First-principles data

GGA-PBEsol run on tetragonal HgMgSi2P4 (space group I-4, no. 82) finished: bulk modulus K = 81 GPa
HSE12 run on orthorhombic CuPb2S3 (space group Immm, no. 71) finished: bulk modulus K = 59 GPa
GGA-PBEsol run on tetragonal Al2Ni3CuTi2 (space group P-4m2, no. 115) finished: bulk modulus K = 172 GPa
GGA-PBEsol run on YRu2Ga2C (space group P4/mmm) finished: bulk modulus K = 178 GPa
r²SCAN run on monoclinic barium carbonate finished: bulk modulus K = 50 GPa; vs measured: BaCO3 (witherite, Pnma): bulk modulus 50.4 GPa (single crystal, 298 K, high-pressure X-ray diffraction)
r²SCAN run on hexagonal InPtZr (space group P-62m, no. 189) finished: bulk modulus K = 154 GPa
r²SCAN run on EuGe2-type barium disilicide, pressure: 1 GPa finished: bulk modulus K = 60 GPa; vs measured: BaSi2 (Pnma): bulk modulus 27.94 GPa (powder, high-pressure X-ray diffraction)
HISS+SOC run on orthorhombic PbSrSb2O4Cl2 (space group Amm2, no. 38) finished: bulk modulus K = 55 GPa
PET-MAD-S 1.6 (machine-learned potential) run on hexagonal InNbTaC (space group P-6m2, no. 187) finished: bulk modulus K = 128 GPa
GGA-PBEsol run on tetragonal copper(I) tetrabromoaluminate (CuAlBr4) (space group I-4, no. 82) finished: bulk modulus K = 9 GPa
PET-OMAD-S (machine-learned potential) run on orthorhombic Ga3AlTi2Lu (space group Fmm2, no. 42) finished: bulk modulus K = 93 GPa
SevenNet-0 (machine-learned potential) run on orthorhombic NbZr2Sb (space group Ama2, no. 40) finished: bulk modulus K = 123 GPa
PBE0+SOC run on tetragonal WSrS4 (space group I41/a, no. 88) finished: bulk modulus K = 33 GPa
r²SCAN run on TiIn (space group P4/mmm) finished: bulk modulus K = 107 GPa
PET-OMat-S (machine-learned potential) run on hexagonal Zr3La (space group P-6m2, no. 187) finished: bulk modulus K = 62 GPa
GGA-PBEsol run on RbLiTlSb (space group R3m) finished: bulk modulus K = 18 GPa
GGA-PBEsol run on Zr2Nb2CN (space group P3m1) finished: bulk modulus K = 186 GPa
PET-OMat-S (machine-learned potential) run on tetragonal RbCsH2Cl4 (space group I422, no. 97) finished: bulk modulus K = 11 GPa
MACE-MPA-0 (machine-learned potential) run on tetragonal NiAuIrTa (space group I-4m2, no. 119) finished: bulk modulus K = 241 GPa
MACE-MPA-0 (machine-learned potential) run on tetragonal CuNa4RbO2Se (space group P4/mmm, no. 123) finished: bulk modulus K = 36 GPa
r²SCAN run on In6As2Se3S (space group C2) finished: bulk modulus K = 64 GPa
HSE run on cubic Cu4NiZr (space group F-43m, no. 216) finished: bulk modulus K = 147 GPa
r²SCAN run on zinc-blende GeC (space group F-43m) finished: bulk modulus K = 190 GPa
GGA-PBEsol run on rhombohedral Sn2Pd3S2 (space group R-3m, no. 166) finished: bulk modulus K = 79 GPa
GGA-PBEsol run on trigonal AlGa5N4As2 (space group P3m1, no. 156) finished: bulk modulus K = 119 GPa
GGA-PBEsol run on tetragonal CdCaSrBa2 (space group P4/mmm, no. 123) finished: bulk modulus K = 15 GPa
GGA-PBEsol run on rhombohedral ZnK4Sb2 (space group R-3m, no. 166) finished: bulk modulus K = 14 GPa
GGA-PBEsol run on tetragonal CoLaBaO4 (space group I4mm, no. 107) finished: bulk modulus K = 119 GPa
GGA-PBEsol run on trigonal AuAg2Pd9 (space group P-3m1, no. 164) finished: bulk modulus K = 187 GPa
GGA-PBEsol run on trigonal In2AsSb (space group P3m1, no. 156) finished: bulk modulus K = 48 GPa
GGA-PBEsol run on tetragonal MgBaAsH (space group P4/nmm, no. 129) finished: bulk modulus K = 38 GPa
PET-OMat-S (machine-learned potential) run on hexagonal Cu2La2SbP (space group P-6m2, no. 187) finished: bulk modulus K = 82 GPa